Simulation summary

Formula  Symmetry  Case  Functional  Remark  Result  expt.
Ni2In-type MnPtGa  -  ferromagnetic order  PBE  -  net magnetization 1.2 μB/atom  MnPtGa (Ni2In type, P63/mmc): saturation moment per atom 1.05 μB (powder, magnetometry)
Al1 N3 Sc1 Y1  P3m1, #156  -  PBEsol  -  volume per atom 11 Å3/atom  -
Ga1 Hg1 Re2  P4/mmm, #123  -  PBE  doubtful: it includes the strain energy of another functional's geometry  formation energy 0.7 eV per atom  -
ordered Hg0.25Zn0.75S0.875Se0.125  P3m1, #156  -2% equibiaxial strain in (11-20)  HSE06@PBE  -  theoretical band-gap energy 1.7 eV  -
magnesium bromide  -  sheet  PW91  without LO-TO splitting  highest Γ-point phonon frequency 324 cm-1  -
SnI2  -  sheet  PBEsol  without LO-TO splitting  highest Γ-point phonon frequency 149 cm-1  -
Al1 Ga1 In1 N3  Imm2, #44  +2.4% equibiaxial strain in (001)  PBE  -  hole eff. mass (directional harmonic avg.) 0.332 m_e; strain energy per atom 8.959 meV per atom; average in-plane normal stress (+ tensile, − compressive) 4.567 GPa  -
As1 Bi1 Ca1 Mn1  I4/mmm, #139  +4.5% (001) biaxial strain, out-of-plane dimension fixed  LDA  -  largest atomic spin magnetic moment 4.102 μ_B  -